DFT results

When Ti2Pt2NiCuAl2 (P-4m2) (-2% uniaxial strain along [001]) is calculated with PBEsol, the a-axis length is 4.332 angstrom, the cell parameter along the c axis is 5.933 angstrom, the volumetric mass density is 9.874 g cm⁻³, the average nearest-neighbor distance is 2.616 angstrom, the min. Ni–1NN distance is 2.607 angstrom and the distance from nickel to the furthest atom in its first coordination sphere is 2.625 angstrom.
We ran r²SCAN on AlInSbBi (Pmm2) and found that its a-axis length is 4.549 angstrom, its b lattice parameter is 4.573 angstrom, its cell parameter along the c axis is 6.474 angstrom, its volumetric mass density is 5.827 g cm⁻³ and its average nearest-neighbor distance is 2.754 angstrom.
When BaAgSeF (P4/nmm) is calculated with HSE06, the a-axis length is 4.363 angstrom, the cell parameter along the c axis is 9.518 angstrom, the volumetric mass density is 6.291 g cm⁻³, the average nearest-neighbor distance is 2.714 angstrom, the min. Ba–1NN distance is 2.652 angstrom and the distance from barium to the furthest atom in its first coordination sphere is 2.652 angstrom.
We ran r²SCAN on Mg2PbS3 (P-3m1) and found that its a-axis length is 3.827 angstrom, its cell parameter along the c axis is 9.660 angstrom, its volumetric mass density is 4.769 g cm⁻³, its average nearest-neighbor distance is 2.682 angstrom, its min. S–1NN distance is 2.623 angstrom and its distance from sulfur to the furthest atom in its first coordination sphere is 2.943 angstrom.
When Y2PdAuAl4 (Amm2) is calculated with r²SCAN, the a-axis length is 6.835 angstrom, the b lattice parameter is 4.361 angstrom, the cell parameter along the c axis is 10.26 angstrom, the volumetric mass density is 6.397 g cm⁻³ and the average nearest-neighbor distance is 2.684 angstrom.
We ran PBEsol on IrGeTe4 (P-1) and found that its a-axis length is 4.028 angstrom, its b lattice parameter is 6.729 angstrom, its cell parameter along the c axis is 6.766 angstrom, its volumetric mass density is 8.504 g cm⁻³, its average nearest-neighbor distance is 2.669 angstrom and its average bond length from Ge to its 6 closest atoms is 2.808 angstrom.
We ran r²SCAN on η-AuSn4 (Ccce) (-0.8% uniaxial strain along [100]) and found that its a-axis length is 6.438 angstrom, its b lattice parameter is 12.08 angstrom, its cell parameter along the c axis is 6.539 angstrom, its volumetric mass density is 8.773 g cm⁻³, its average nearest-neighbor distance is 2.884 angstrom and its min. Sn–1NN distance is 2.884 angstrom. Measurements on AuSn4 (Ccce) find a = 6.516 Å (298 K, Bond X-ray diffractometry, on the paper's own axes). Measurements on unstrained AuSn4 (Aea2) find a density of 8.931 g/cm³ (297.8 K, specific gravity of alloy at this composition).
When high-pressure clinoenstatite (magnesium metasilicate) is calculated with HSE06, the a-axis length is 9.425 angstrom, the b lattice parameter is 8.852 angstrom, the cell parameter along the c axis is 5.009 angstrom, the volumetric mass density is 3.276 g cm⁻³, the average nearest-neighbor distance is 1.696 angstrom and the β (conventional cell) is 103.1 degrees. When MgSiO3 (phase not stated) is measured, the density is 3.192 g/cm³ (298 K).
We ran r²SCAN on InGaNAs (Pmc2_1) and found that its a-axis length is 3.815 angstrom, its b lattice parameter is 6.542 angstrom, its cell parameter along the c axis is 5.984 angstrom, its volumetric mass density is 6.080 g cm⁻³, its average nearest-neighbor distance is 2.144 angstrom and its average bond length from In to its 2 closest atoms is 2.228 angstrom.
When Cd3Hg2S4Te (Imm2) is calculated with r²SCAN, the a-axis length is 4.288 angstrom, the b lattice parameter is 4.292 angstrom, the cell parameter along the c axis is 29.77 angstrom, the volumetric mass density is 6.027 g cm⁻³, the average nearest-neighbor distance is 2.587 angstrom and the min. S–1NN distance is 2.556 angstrom.
We ran r²SCAN on InGaAsSb (Pmm2) (-4.5% uniaxial strain along [100]) and found that its a-axis length is 4.116 angstrom, its b lattice parameter is 4.347 angstrom, its cell parameter along the c axis is 12.53 angstrom, its volumetric mass density is 5.645 g cm⁻³, its average nearest-neighbor distance is 2.596 angstrom and its min. Ga–1NN distance is 2.482 angstrom.
We ran r²SCAN on MgTi (Cmme) and found that its a-axis length is 3.943 angstrom, its b lattice parameter is 4.219 angstrom, its cell parameter along the c axis is 9.348 angstrom, its volumetric mass density is 3.082 g cm⁻³ and its average nearest-neighbor distance is 2.825 angstrom.
When calcium metaborate (CaB2O4) (Cccm) is calculated with r²SCAN, the a-axis length is 4.041 angstrom, the b lattice parameter is 8.139 angstrom, the cell parameter along the c axis is 8.173 angstrom, the volumetric mass density is 3.106 g cm⁻³ and the average nearest-neighbor distance is 1.611 angstrom. When CaB2O4 (calciborite, Pccn) is measured, the density is 2.89 g/cm³ (calculated from X-ray cell).
We ran HSE06 on SnPbGe4S2Te4 (Cm) (+3% biaxial strain in the (001) plane) and found that its a-axis length is 23.66 angstrom, its b lattice parameter is 4.290 angstrom, its cell parameter along the c axis is 7.094 angstrom, its volumetric mass density is 5.830 g cm⁻³, its average nearest-neighbor distance is 2.763 angstrom and its min. Sn–1NN distance is 2.621 angstrom.
When Hf2Zn (I4/mmm) is calculated with r²SCAN, the a-axis length is 3.233 angstrom, the cell parameter along the c axis is 11.20 angstrom, the volumetric mass density is 11.97 g cm⁻³ and the average nearest-neighbor distance is 2.894 angstrom. Experimentally, Hf2Zn (I4/mmm) has a = 3.25, c = 11.21 Å (MoSi2 type).
We ran r²SCAN on VTa4NbC6 (P-3m1) and found that its a-axis length is 3.133 angstrom, its cell parameter along the c axis is 15.24 angstrom, its volumetric mass density is 12.04 g cm⁻³ and its average nearest-neighbor distance is 2.198 angstrom.
When Al3P2Sb (P3m1) (-0.8% uniaxial strain along [11-20]) is calculated with r²SCAN, the a-axis length is 4.028 angstrom, the cell parameter along the c axis is 9.937 angstrom, the volumetric mass density is 3.164 g cm⁻³, the average nearest-neighbor distance is 2.412 angstrom, the min. Sb–1NN distance is 2.565 angstrom and the distance from antimony to the furthest atom in its first coordination sphere is 2.654 angstrom.
When Mg2In2O5 (R3m) (+1.5% uniaxial strain along [0001]) is calculated with r²SCAN, the a-axis length is 3.438 angstrom, the cell parameter along the c axis is 34.37 angstrom, the volumetric mass density is 5.073 g cm⁻³, the average nearest-neighbor distance is 2.024 angstrom, the min. Mg–1NN distance is 1.971 angstrom and the distance from magnesium to the furthest atom in its first coordination sphere is 2.059 angstrom.
We ran r²SCAN on VWAl (Cmcm) and found that its a-axis length is 3.137 angstrom, its b lattice parameter is 12.99 angstrom, its cell parameter along the c axis is 4.272 angstrom, its volumetric mass density is 9.991 g cm⁻³ and its average nearest-neighbor distance is 2.646 angstrom.
We ran r²SCAN on Nb5Ni (Cmmm) (-2% biaxial strain in the (001) plane) and found that its a-axis length is 4.480 angstrom, its b lattice parameter is 13.05 angstrom, its cell parameter along the c axis is 3.376 angstrom, its volumetric mass density is 8.803 g cm⁻³, its average nearest-neighbor distance is 2.706 angstrom and its min. Ni–1NN distance is 2.705 angstrom.
We ran r²SCAN on BaCaMgAu2 (I-4m2) and found that its a-axis length is 4.630 angstrom, its cell parameter along the c axis is 13.09 angstrom, its volumetric mass density is 7.051 g cm⁻³ and its average nearest-neighbor distance is 3.052 angstrom.
We ran r2SCAN+rVV10 on PdSiS3 (C2/m) and found that its a-axis length is 14.01 angstrom, its b lattice parameter is 3.403 angstrom, its cell parameter along the c axis is 9.081 angstrom, its volumetric mass density is 3.697 g cm⁻³, its average nearest-neighbor distance is 2.179 angstrom and its β (conventional cell) is 106.8 degrees.
When Ca3BeN2O (P4/mmm) is calculated with r²SCAN, the a-axis length is 3.504 angstrom, the cell parameter along the c axis is 8.110 angstrom, the volumetric mass density is 2.890 g cm⁻³ and the average nearest-neighbor distance is 1.994 angstrom.
When Ti2AlN (R-3m) is calculated with PBEsol, the a-axis length is 2.960 angstrom, the cell parameter along the c axis is 20.52 angstrom, the volumetric mass density is 4.373 g cm⁻³ and the average nearest-neighbor distance is 2.256 angstrom. When Ti2AlN (P63/mmc) is measured, the density is 4.31 g/cm³ (ceramic).